DFT results

Within HSE06, LaYNb<sub>2</sub>O<sub>8</sub> (space group #82) is found to have a calculated band gap of 5.69 eV.
Al<sub>3</sub>Ga<sub>5</sub>C<sub>2</sub>O<sub>8</sub> (space group #1) was studied in r²SCAN, where its V/N equals 13.1 Å3/atom.
Within PBEsol, Zn<sub>5</sub>S<sub>4</sub>Te (space group #156) (-3% uniaxial deformation along [1-100]) is found to have a lowest zone-center optical phonon frequency (negative if imaginary) of 21.57 cm⁻¹.
Within PBEsol+SOC, CrRu<sub>2</sub>Si (space group #166) is found to have a largest local magnetic moment (spin contribution) of 2.085 μ_B and a max. abs. orbital moment on a single atom of 0.010 μ_B.
Zn<sub>6</sub>Te<sub>5</sub>Se (space group #8) was studied in PET-MAD-S 1.6 (machine-learned potential), where its V/N equals 27.5 Å3/atom.
HfPd<sub>2</sub>Mn (space group #139) was studied in PBEsol, where its E<sub>f</sub> equals -0.47 eV atom⁻¹.
Cu2CdSiS4 (space group I-42m) was studied in RS-DDH, where its calculated E<sub>g</sub>^dir equals 2.159 eV. As measured, Cu2CdSiS4 (orthorhombic, Pmn21) has a band gap of 2.45 eV.
Within r²SCAN, FeNiPd<sub>7</sub> (space group #42) is found to have a net spin moment of 0.73 μB/atom.
Within r2SCAN-L, NbPtPd<sub>4</sub> (space group #10) is found to have a V/N of 15.6 Å3/atom.
Within PBEsol, Ca<sub>4</sub>PdZn (space group #123) is found to have an in-plane ρλ product of 21.78 10⁻¹⁶ Ω m², a ρ<sub>0λ</sub> along c of 17.20 10⁻¹⁶ Ω m², a polycrystalline Poisson's ratio ν (Hill average) of 0.252, a longitudinal acoustic velocity (polycrystalline average) of 4.049 km/s, a polycrystalline transverse sound velocity of 2.331 km/s and a θ<sub>D</sub> from the mean sound velocity of 253.9 K.
Within r2SCAN+rVV10, VAg3 (space group Pm-3m) is found to have a V/N of 17.0 Å3/atom.
Within r2SCAN+SOC, Ta2GeC (space group P63/mmc) is found to have an E<sub>f</sub> of -0.56 eV atom⁻¹.
Ni2Ge (space group P63/mmc) (-1% biaxial strain in the (11-20) plane) was studied in PBEsol+DMFT, where its long-time d-shell moment in the paramagnet (maximum over sites) equals 0.081 μ_B, its maximum short-time (τ = 0) d-shell moment equals 0.993 μ_B and its quasiparticle mass enhancement equals 1.344.
SrCr2Sb2 (space group P-3m1) was studied in HSE12s, where its V/N equals 28.6 Å3/atom.
Within PBEsol, MgLaNS (space group #160) is found to have a calculated E<sub>g</sub>^dir of 2.470 eV.
CuHg<sub>2</sub>AlSe<sub>4</sub> (space group #121) was studied in HISS, where its calculated band gap equals 1.37 eV.
Within r²SCAN, scheelite-type barium molybdate ((001) biaxial strain, ε = -0.75%) is found to have a unit-cell parameter a of 5.574 Å, a lattice constant c of 12.86 Å, a crystal density of 4.943 g/cc, a mean distance to the closest neighbouring atom of 1.935 Å, a shortest Mo–X distance (X in the first shell) of 1.771 Å and a distance from Mo to its farthest first-shell neighbor of 1.771 Å. Measurements on unstrained BaMoO4 (I41/a) find a density of 4.975 g/cm³ (298 K). Measurements on unstrained BaMoO4 (tetragonal, I41/a) find a = 5.57, c = 12.786 Å.
Within BLYP, gallium niobate (GaNbO<sub>4</sub>) (space group #216) is found to have a V/N of 26.2 Å3/atom. In experiments on GaNbO4 (C2), the volume is 12.59 Å³/atom (diffraction).
Within r²SCAN, In<sub>4</sub>Sb<sub>3</sub>P (space group #8) (uniaxially strained by +2% along [001], zero transverse strain) (remark: doubtful: differences from other cells or methods may come from unequal k-meshes, smearings or other settings) is found to have a lowest zone-center optical phonon frequency (negative if imaginary) of 31.79 cm⁻¹.
Within rVV10, P<sub>2</sub>Te<sub>5</sub> (space group #12) is found to have a B<sub>0</sub> of 27 GPa.
Within PET-MAD-S 1.6 (machine-learned potential), In<sub>2</sub>AlAs<sub>3</sub> (space group #164) is found to have a C<sub>44</sub> of 35.25 GPa, a polycrystalline Poisson's ratio ν (Hill average) of 0.299, a longitudinal acoustic velocity (polycrystalline average) of 4.250 km/s, a polycrystalline transverse sound velocity of 2.277 km/s and a θ<sub>D</sub> from the mean sound velocity of 272.9 K.
Within r²SCAN, ScGaO<sub>3</sub> (space group #155) is found to have a V/N of 10.7 Å3/atom.
gray tin (tin) (under 2 GPa) was studied in LDA, where its DOS within ~0.2 eV of E<sub>F</sub> equals 0.045 states/eV per atom.
Sc<sub>6</sub>SbAs<sub>3</sub>Se<sub>2</sub> (space group #5) was studied in PBEsol, where its V/N equals 20.5 Å3/atom.